HSE06 gives Pd12TeSeS2 (space group Imm2) a volume of 16.4 Å³ per atom. r²SCAN predicts that Cs₂MgMnF₆ (space group P4/mmm, no. 123) has a volume of 15.4 Å³ per atom. rev-vdW-DF2 predicts that Sb₂STe₂ (space group P2/m, no. 10) has a volume of 30.3 Å³ per atom. HSE06 predicts that BaInAlTe4 (space group P4/nbm) has a volume of 38.0 Å³ per atom. PBEsol predicts that AuCuSi (space group F4̄3m, no. 216) has a volume of 15.6 Å³ per atom. PBEsol gives MgIn₂S₂Te₂ (space group C2, no. 5) a volume of 29.8 Å³ per atom. PBEsol gives ordered Ga₂Te₂.₅Se₀.₅ (space group P1, no. 1) a volume of 29.7 Å³ per atom. r²SCAN gives La₄Pd₄ZnSn₃ (space group Pm, no. 6) a volume of 23.9 Å³ per atom. PBEsol gives Ge₂PN₃ (space group P2₁, no. 4) a volume of 12.0 Å³ per atom. PET-OMat-S (machine-learned potential) gives Al₈SiCN₄S₂ (space group Amm2, no. 38) a volume of 14.1 Å³ per atom. HSE06 gives MoWCo₄Ni₂ (space group Cmmm, no. 65) a volume of 11.2 Å³ per atom. r²SCAN predicts that Cu₂SnTe₃ (space group Cc, no. 9) has a volume of 28.7 Å³ per atom. MACE-MPA-0 (machine-learned potential) gives CaRhO3 (space group Cmcm) a volume of 11.5 Å³ per atom. HSE06 predicts that CuInSnTe₃Se (space group P1, no. 1) has a volume of 31.8 Å³ per atom. HSE06 gives CuAg₃Cd₂Ge₂S₂Te₆ (space group P1, no. 1) a volume of 28.9 Å³ per atom. PBEsol predicts that Y2Ni2Al3Ga (space group Cm) has a volume of 17.2 Å³ per atom. r²SCAN predicts that Cu₄Al₃GaTe₈ (space group C2, no. 5) has a volume of 27.4 Å³ per atom. HSE06+D3(BJ) gives Te4AsP3S2 (space group Cm) a volume of 23.1 Å³ per atom. r²SCAN predicts that Rb₂K₂LiAgAs₂ (space group P1̄, no. 2) has a volume of 31.4 Å³ per atom. HSE06 predicts that tetragonal BaO₂ (space group I4/mmm, no. 139) has a volume of 16.5 Å³ per atom. In the lab, it shows a volume of 16.52 Å³/atom (diffraction). r²SCAN predicts that Al5N4P (space group Imm2) has a volume of 11.9 Å³ per atom. HSE06 predicts that BaSrLaFeO6 (space group F-43m) (remark: not the ground state) has a volume of 14.4 Å³ per atom. r²SCAN predicts that Y₂Ta₃NbGe₄ (space group C222, no. 21) has a volume of 19.4 Å³ per atom. PBEsol predicts that Sn5Te6 (space group C2/m) has a volume of 31.6 Å³ per atom.